Simulation summary

Within PET-MAD-S 1.6 (machine-learned potential), Pb$_{2}$GeS$_{2}$Se in I4/mmm, tetragonal is found to have a bulk modulus of 56 GPa.
2H-SnS2 in P-3m1 (+1.5% shear strain between [0001] and [11-20]) was studied in rVV10 (remark: without LO-TO splitting), where its highest Γ-point phonon frequency equals 313 cm^-1. Measurements on unstrained SnS2 (P-3m1) find a highest zone-centre phonon of 339 cm⁻¹ (single crystal, room-temperature far-infrared reflectivity).
Within LAK, LaScCuSi2 in I-4m2 is found to have a calculated VBM–CBM gap of 0.00 eV.
the copper cadmium gallium selenide CuCdGaSe$_{3}$ in Cm, monoclinic was studied in DFT (r2SCAN), where its lattice parameter a equals 13.53 Å, its lattice constant b equals 4.056 Å, its c lattice constant equals 5.820 Å, its calculated density equals 5.566 g cm⁻³, its mean distance to the closest neighbouring atom equals 2.439 Å and its Cu–neighbour distance averaged over the 4 closest atoms equals 2.413 Å.
Sc$_{3}$CoAu$_{2}$ intermetallic in P4/mmm, tetragonal was studied in LDA+SOC, where its DOS within ~0.2 eV of E$_{F}$ equals 0.786 states/eV per atom and its max. atomic spin moment m$_{s}$ equals 0.003 Bohr magnetons.
Within AFQMC, rock-salt BaO in Fm-3m is found to have a cohesive energy (E$_{coh}$) of 5.108 eV/atom. When it is measured, the cohesive energy is 5.09 eV per atom.
Zr2VC3 in P-3m1 was studied in DFT-PBEsol (remark: without LO-TO splitting), where its highest Γ-point phonon frequency equals 640 cm^-1.
the sodium lutetium oxide NaLuO$_{2}$ in P6$_{3}$/mmc, hexagonal was studied in DD-PBE0+SOC, where its calculated VBM–CBM gap equals 6.39 eV.
Within SG4, the tantalum cobalt silicide Ta$_{4}$CoSi in I422, tetragonal (uniaxial strain ε = -1.6% along [110]) is found to have a DOS within ~0.2 eV of E$_{F}$ of 0.873 states/eV per atom, an elastic strain energy of 3.935 meV atom⁻¹ and a uniaxial tensile stress (negative in compression) of -5.162 GPa.
RuSn$_{2}$ intermetallic in I4/mcm, tetragonal (+1% isotropic strain within the (110) plane) was studied in BEEF-vdW, where its calculated VBM–CBM gap equals 0.00 eV.
Within hybrid DFT (HSE06), Al$_{5}$N$_{2}$P$_{2}$Sb in R3m, rhombohedral (uniaxial strain ε = +1.5% along [11$\bar{2}$0]) is found to have an elastic strain energy of 0.278 meV atom⁻¹ and a uniaxial tensile stress (negative in compression) of 1.036 GPa.
Within hybrid DFT (HSE06), chalcopyrite CuBSe2 in I-42d (-4.5% biaxial strain in the (100) plane, other dimensions held) is found to have a lowest zone-center optical phonon frequency (negative if imaginary) of 61.92 cm^-1.
Within BEEF-vdW, the magnesium tin selenide MgSnSe$_{2}$ in P3m1, trigonal is found to have a calculated direct band gap of 1.480 eV.
Within HLE16, wurtzite-stannite CdCu$_{2}$SiS$_{4}$ (under an applied pressure of 10 GPa) is found to have a mean high-frequency relative permittivity of 5.342 and a zero-frequency electronic refractive index (directional average) of 2.311.
PNSe in P32 was studied in DFT (LDA), where its formation energy equals -0.11 eV/atom.
Within PET-OMat-S (machine-learned potential), AuRb$_{3}$C$_{4}$N$_{4}$ in R3c, rhombohedral is found to have an elastic constant C$_{44}$ of 3.96 GPa, a VRH Poisson's ratio of 0.394, a polycrystalline longitudinal elastic wave velocity v$_{l}$ of 2.579 km/s, a shear sound speed (polycrystalline) of 1.079 km/s and a Debye temperature from elastic wave velocities of 127.5 K.
GaBP$_{2}$ in P$\bar{4}$m2, tetragonal (uniaxial strain ε = +0.8% along [100]) was studied in evGW@r²SCAN, where its calculated VBM–CBM gap equals 1.52 eV.
Pt$_{5}$Zn$_{3}$ intermetallic in R$\bar{3}$m, rhombohedral was studied in DFT (r2SCAN), where its mean atomic volume equals 14.6 A^3/atom.
Zr2MoPd in P4/mmm was studied in DFT (r2SCAN), where its calculated density equals 8.623 g cm⁻³, its mean distance to the closest neighbouring atom equals 2.870 Å, its lattice parameter a equals 3.351 Å, its c lattice constant equals 6.598 Å and its average of the 14 shortest interatomic distances from the Zr site equals 3.079 Å.
Ga$_{3}$BP$_{3}$Bi in Amm2, orthorhombic was studied in PET-OMat-S (machine-learned potential), where its lowest zone-center optical phonon frequency (negative if imaginary) equals 62.18 cm^-1.
Sr2PtPd3 in R-3m (-0.8% biaxial strain in the (10-10) plane) was studied in PET-MAD-S 1.6 (machine-learned potential), where its elastic strain energy equals 1.375 meV atom⁻¹ and its mean in-plane stress σ$_{∥}$ (positive = tensile) equals -1.321 GPa.
Within DFT-PBEsol, Hf2CuB2 in Cmmm, #65 is found to have a lowest zone-center optical phonon frequency (negative if imaginary) of 140.3 cm^-1, a dimensionless electron–phonon coupling λ$_{el}$-ph of 0.360 and an electron mean free path at 300 K of 7.986 nm.
Within DD-PBE0, ordered Sr$_{0.5}$Ca$_{0.5}$Te in P4/mmm, tetragonal is found to have a calculated VBM–CBM gap of 2.52 eV.
Within HSE06+D3(BJ), YBr$_{2}$Cl in P1, triclinic (remark: doubtful) is found to have an electron band mass of 1.49 mₑ.